Computed values

With GGA-PBEsol, we obtain for RbKNb2O6 [#123] a bulk modulus of 189 GPa.
With SevenNet-0+D3(BJ) (machine-learned potential), we obtain for H2CdO2 [P-3m1] a bulk modulus of 48 GPa. In the lab, it shows a bulk modulus of 37.6 GPa (powder, 300 K, X-ray diffraction in a diamond anvil cell).
Calculations on Cu3Au-type AuAg3 with PW91 yield a bulk modulus of 98 GPa.
Calculations on In2PSb [#160] with PET-MAD-S 1.6 (machine-learned potential) yield a bulk modulus of 52 GPa.
With SevenNet-0 (machine-learned potential), we obtain for Zn2SnGeO6 [#146] a bulk modulus of 146 GPa.
Calculations on RuCoNiAl6 [#164] (P-3m1 ordering, 33% unlike pairs) with PET-OMat-S (machine-learned potential) yield a bulk modulus of 115 GPa.
With Stillinger-Weber (force field), we obtain for CdHgSe2 [#31] a bulk modulus of 53 GPa.
Calculations on Sn4Ge4SeTe7 [#8] with PET-MAD-S 1.6 (machine-learned potential) yield a bulk modulus of 26 GPa.
Calculations on Ti3VSi2Ge2 [#47] with PET-OMAD-S (machine-learned potential) yield a bulk modulus of 133 GPa.
With PET-OMat-S (machine-learned potential), we obtain for PdPtTe2Se2 [#10] a bulk modulus of 47 GPa.
Calculations on cubic HfO2 [#225] with GGA-PBEsol yield a bulk modulus of 272 GPa. When HfO2 (PbCl2 type, Pnma) is measured, the bulk modulus is 340 GPa.
Calculations on InAl4P5 [#160] with PET-OMAD-S (machine-learned potential) yield a bulk modulus of 78 GPa.
With GGA-PBEsol, we obtain for In2GaSb3 [I-4m2] a bulk modulus of 45 GPa.
With GGA-PBEsol, we obtain for YInO3 [#155] a bulk modulus of 157 GPa.
Calculations on Hf3Sn3N8 [#174] with PET-OMAD-S (machine-learned potential) yield a bulk modulus of 117 GPa.
Calculations on L12 Pt3In [Pm-3m] with GGA-PBE yield a bulk modulus of 199 GPa.
With EAM (force field), we obtain for TaMoCo6 [#123] a bulk modulus of 184 GPa.
With PET-OMAD-S (machine-learned potential), we obtain for B2 YZn a bulk modulus of 59 GPa. In experiments on it, the bulk modulus is 62 GPa.
Calculations on In3P2As [Imm2] with PET-OMat-S (machine-learned potential) yield a bulk modulus of 54 GPa.
Calculations on In7CCl12 [#148] with PET-MAD-S 1.6 (machine-learned potential) yield a bulk modulus of 25 GPa.
With MACE-MPA-0 (machine-learned potential), we obtain for Ti2IrCu [P4/mmm] a bulk modulus of 154 GPa.
Calculations on GeSc2Te4 [#119] with GGA-PBEsol yield a bulk modulus of 53 GPa.
Calculations on cubic GaN with r²SCAN yield a bulk modulus of 199 GPa. Measurements on GaN (hexagonal) find a bulk modulus of 210 GPa (derived from measured elastic constants, Brillouin scattering).
Calculations on half-Heusler LiZnAs with GGA-PBE yield a bulk modulus of 54 GPa.
With r²SCAN+rVV10, we obtain for ZrO2 [#225] (in the CeO2 lattice) a bulk modulus of 102 GPa. In experiments on ZrO2 (cubic, Fm-3m), the bulk modulus is 239 GPa (film, nanostructure, nanocrystalline, 5-10 nm grains, stabilizer-free, derived from indentation, nanoindentation).
Calculations on HfTaSi2 [#47] with MACE-MPA-0 (machine-learned potential) yield a bulk modulus of 144 GPa.
With GGA-PBEsol, we obtain for Al2NAs [#115] a bulk modulus of 114 GPa.
With MACE-MPA-0 (machine-learned potential), we obtain for BaPbHf2O6 [#25] a bulk modulus of 153 GPa.
Calculations on Ge2Si [#12] with GGA-PBEsol yield a bulk modulus of 77 GPa.
With PET-OMat-S (machine-learned potential), we obtain for MnFe2PdNi12 [#166] a bulk modulus of 178 GPa.
With MACE-MPA-0 (machine-learned potential), we obtain for CrTiZrN3 [P3m1] a bulk modulus of 242 GPa.
With PET-MAD-S 1.6 (machine-learned potential), we obtain for CsKCl2 [Cmcm] a bulk modulus of 16 GPa.